First-principles data

When Sb3As in R-3m is calculated with LDA, the volume per atom is 27.6 Å^3/atom.
When rhombohedral W3Mo4 in R3m, rhombohedral (uniaxial ε_[0001] = +1.5%, ε⊥ = 0) is calculated with EAM (force field), the strain energy is 4.996 meV atom⁻¹ and the uniaxial normal stress (compression negative) is 6.620 GPa.
When InGa3Se2S2 in P3m1 (at 1.5 GPa) is calculated with PBE+D3(BJ), the volume per atom is 23.3 Å^3/atom.
When trigonal ordered Hf0.5Ti0.5Se2 in P-3m1, trigonal (under uniaxial strain of +2% in the [11-20] direction) is calculated with rev-vdW-DF2, the volume per atom is 23.4 Å^3/atom.
We ran PBE on monoclinic Au2Ni3Sn2 in C2/m, monoclinic (uniaxial ε_[001] = +1.5%, ε⊥ = 0) and found that its ⟨dNN⟩ is 2.605 Å, its shortest Ni–neighbor distance in the first coordination shell is 2.588 Å and its maximum distance from Ni to its first-shell neighbors is 2.737 Å.
When orthorhombic PbRuO4 in Cmmm, orthorhombic (external pressure of 4 GPa) is calculated with PBE, the unit-cell edge length a is 6.799 Å, the cell parameter along the b axis is 6.813 Å, the lattice parameter c is 3.270 Å, the crystallographic density Dx is 8.162 g/cm3, the ⟨dNN⟩ is 2.013 Å and the shortest Pb–neighbor distance in the first coordination shell is 2.181 Å.
We ran r2SCAN on bcc Fe and found that its volume per atom is 11.8 Å^3/atom. In experiments on it, the volume is 11.76 Å³/atom (298 K, diffraction).
We ran r2SCAN on tetragonal YSc2InN4 in I-4m2, tetragonal and found that its lowest optical phonon frequency at Γ (imaginary shown as negative) is 143.7 cm^-1.
When cubic Au4PbBi in F-43m, cubic is calculated with MACE-MPA-0 (machine-learned potential), the bulk modulus B0 is 81 GPa.
When tetragonal ordered CdSe0.2Te0.8 in I4/mmm, tetragonal (external pressure of 3 GPa) is calculated with revTPSS, the electronic DOS in a window of about ±0.2 eV centered on the Fermi energy is 0.382 states/eV per atom.
When monoclinic ordered Sn0.125Si0.875C in Cm, monoclinic is calculated with PBE, the unit-cell edge length a is 21.39 Å, the cell parameter along the b axis is 3.153 Å, the lattice parameter c is 5.471 Å, the crystallographic density Dx is 3.829 g/cm3, the ⟨dNN⟩ is 1.903 Å and the β (conventional cell) is 104.8 deg.
We ran PBEsol on AgLi3H8N4 in I-4 (+3% biaxial strain in the (001) plane, other dimensions held) and found that its CBM effective mass is 0.50 m0.
We ran r2SCAN on tetragonal Sc2O2Te in I4/mmm, tetragonal and found that its crystallographic density Dx is 5.076 g/cm3, its ⟨dNN⟩ is 2.339 Å, its unit-cell edge length a is 3.721 Å, its lattice parameter c is 11.79 Å and its mean distance between the scandium site and the 4 closest atoms is 2.102 Å.
We ran r2SCAN on MgNb3 in Pm-3m and found that its electronic DOS in a window of about ±0.2 eV centered on the Fermi energy is 1.292 states/eV per atom.
We ran PET-OMat-S (machine-learned potential) on zircon-type ScPO4 in I41/amd (-1.5% uniaxial strain along [110]) and found that its volume per atom is 10.7 Å^3/atom. In the lab, unstrained ScPO4 (I41/amd) shows a volume of 10.43 Å³/atom (diffraction).
When monoclinic Rb2VMo3O12 in C2, monoclinic is calculated with PBE+U, the unit-cell edge length a is 12.09 Å, the cell parameter along the b axis is 7.593 Å, the lattice parameter c is 7.168 Å and the β (conventional cell) is 122.3 deg.
We ran PBE on trigonal Al4TeSeS2 in P3m1, trigonal (under biaxial strain of +0.5% in the (0001) plane) and found that its calculated band gap is 0.54 eV.
We ran PBE on MgPb2S2Se in Immm and found that its CBM effective mass is 0.23 m0.
When orthorhombic tridymite (SiO2) in C2221 (-2.4% biaxial strain in the (001) plane) is calculated with PET-MAD-S 1.6 (machine-learned potential), the strain energy is 4.500 meV atom⁻¹ and the average in-plane stress (tensile positive) is -1.855 GPa.
When hexagonal W3AlC2 in P6_3/mmc, hexagonal is calculated with PBE, the crystallographic density Dx is 13.24 g/cm3, the ⟨dNN⟩ is 2.244 Å, the unit-cell edge length a is 3.057 Å, the lattice parameter c is 18.67 Å and the first-shell ⟨d⟩ at the W site is 2.152 Å.
When monoclinic RuCoIr2Si8 in P2/m, monoclinic (at the lattice parameters of RuCoNi2Si8) is calculated with PBE, the ⟨dNN⟩ is 2.302 Å and the mean distance between the iridium site and the 8 closest atoms is 2.410 Å.
We ran PBE on trigonal Hf3TaNb2C6 in P-3m1, trigonal (under biaxial strain of +1.2% in the (11-20) plane) and found that its volume per atom is 12.1 Å^3/atom.
We ran PET-MAD-S 1.6 (machine-learned potential) on LiY2Zn8In in Pmmm and found that its lowest optical phonon frequency at Γ (imaginary shown as negative) is 36.80 cm^-1.
When orthorhombic CoNi3Si8 in Cmmm, orthorhombic (under uniaxial strain of +1.5% in the [001] direction) is calculated with PBE, the calculated band gap is 0.00 eV.